Computed values

- Ca4SbBr5 in C2/m, no. 12: r2SCAN+rVV10 volume 32.5 Å³ per atom
- BiSbSe2Br2 in P3m1, no. 156: r2SCAN+rVV10 volume 30.7 Å³ per atom
- filled beta-cristobalite-type TaCsN2: DFT-HSE06 volume 21.9 Å³ per atom
- Be2LiH3I2 in P321, no. 150: vdW-DF-cx volume 17.3 Å³ per atom
- PbBr2 in P-3, no. 147: DFT-r2SCAN volume 36.6 Å³ per atom; vs experimental value: PbBr2 (Pnma): volume 30.34 Å³/atom (diffraction)
- Ti2BiRbO6 in P4mm, no. 99: DFT-PBEsol volume 12.8 Å³ per atom
- MgC2 in P4_2/mnm, no. 136: DFT-r2SCAN volume 12.7 Å³ per atom
- RuTaTi2 in Fm-3m, no. 225: DFT-PBE volume 15.9 Å³ per atom
- Lu2Na2B2TeO10 in P2_1/c, no. 14: DFT-r2SCAN volume 11.7 Å³ per atom; vs experimental value: volume 11.66 Å³/atom (293 K, diffraction)
- Cs2LiAlCl6 in Fm-3m: DFT-r2SCAN volume 25.8 Å³ per atom
- AlInHgTe4 in I-4, no. 82: DFT-r2SCAN volume 34.3 Å³ per atom
- ZnMnSrAs2 in P3m1, no. 156: DFT-r2SCAN volume 22.8 Å³ per atom
- Sn2TiO6 in Cm, no. 8: DFT-r2SCAN volume 12.3 Å³ per atom
- AlIr3Zr4Sc2 in P4/mbm, no. 127: DFT-r2SCAN volume 20.0 Å³ per atom
- CsH2AsO4 in Fdd2: r2SCAN+rVV10 volume 15.5 Å³ per atom; vs experimental value: volume 15.72 Å³/atom (diffraction)
- Al4YB in P6/mmm, no. 191: DFT-r2SCAN volume 16.3 Å³ per atom
- AcBa2N2Cl in Cm, no. 8: r2SCAN+rVV10 volume 24.9 Å³ per atom
- Sr2RhPtH6 in Fm-3m: DFT-PBEsol volume 10.7 Å³ per atom
- AlS in P-3m1: r2SCAN+rVV10 volume 21.9 Å³ per atom
- SnK2Te2 in Immm, no. 71: r2SCAN+rVV10 volume 36.7 Å³ per atom
- Zn3Pd5Mg2 in Pmmm, no. 47: DFT-PBEsol volume 14.4 Å³ per atom
- Li2GeS3 in Cmc2_1, no. 36: DFT-r2SCAN volume 20.2 Å³ per atom
- CuTlTe in P2_13, no. 198: DFT-r2SCAN volume 27.8 Å³ per atom
- Heusler AlHfCu2: DFT-r2SCAN volume 14.6 Å³ per atom